Computed values

1. Ge2Si in P3m1: HSE06@PBE calculated VBM–CBM gap 1.00 eV
2. Si3C2Sn in P3m1, +2.4% biaxial strain in the (0001) plane: r²SCAN calculated VBM–CBM gap 0.00 eV
3. InOCl, sheet, +1.2% biaxial strain in its plane: HSE06 calculated VBM–CBM gap 3.90 eV
4. rock salt KI, under an applied pressure of 3 GPa: HSE06@PBE calculated VBM–CBM gap 5.26 eV; vs lab value: KI (rocksalt, Fm-3m) at ambient pressure: band gap 6.2 eV